Simulation summary

r²SCAN+U run on tetragonal KMnF3 (I4/mcm) finished: AFM ordering temperature (TN) = 81 K, magnetic transition temperature from mean-field theory (MFT) = 113 K, paramagnetic Curie–Weiss temperature = -122 K, magnon bandwidth W = 12 meV, maximum magnon velocity v_max = 4.4 km/s [lab value: Néel temperature = 86.6 K (by photopyroelectric calorimetry, on a single crystal); KMnF3 (Pm-3m): Curie-Weiss temperature = -158 K (single crystal, Curie-Weiss fit above 200 K, magnetic susceptibility)]
r²SCAN+U run on BiCrGeO5 (P-1) finished: AFM ordering temperature (TN) = 19 K, magnetic transition temperature from mean-field theory (MFT) = 28 K, paramagnetic Curie–Weiss temperature = -10 K, magnon bandwidth W = 5.7 meV, maximum magnon velocity v_max = 1.9 km/s, slowest magnon speed = 1.1 km/s